Computed values

InBN2 [P-4m2]
functional: GGA-PBEsol
C13: 155.3 GPa
C33: 428.8 GPa
C44: 118.6 GPa
ν_VRH: 0.279
polycrystalline P-wave velocity: 7.591 km/s
polycrystalline transverse sound velocity: 4.202 km/s

CuAu-ordered GaAlAs2 [P-4m2], +2.4% biaxial strain in the (110) plane
functional: GGA-PBEsol
lattice parameter a: 4.025 angstrom
c-axis lattice parameter: 5.817 angstrom
density: 4.348 g cm⁻³
avg. NN distance rNN: 2.481 angstrom
d_min(As–first shell): 2.480 angstrom
maximum first-shell As–neighbour separation r_max: 2.487 angstrom

cubic Na3SbSe4 [I-43m], +1.5% biaxial strain in the (001) plane
functional: GW (G0W0 from PBE)
theoretical band gap: 2.25 eV

O3-CoNaO2, at 5 GPa
functional: PET-OMAD-S (machine-learned potential)
volume: 9.0 Å^3/atom

B2NP [Cm]
functional: HSE06+D3(BJ)
theoretical band gap: 0.00 eV

rock-salt ScN [Fm-3m], at 6 GPa
functional: GGA-PBEsol
compression modulus: 238 GPa
lab value: ScN (Fm-3m): bulk modulus 221 GPa (powder, synchrotron XRD in a diamond anvil cell to 53.9 GPa)

defect chalcopyrite Ga2ZnTe4 [I-4]
functional: GGA-PBEsol
Debye temperature from elastic wave velocities: 207.1 K

rock-salt SrO, +0.75% biaxial strain in the (001) plane
functional: LDA
remark: doubtful
electron effective mass: 0.49 m0
lab value: unstrained SrO (Fm-3m): electron mass 0.77 m_e (polaron, Hall mobility)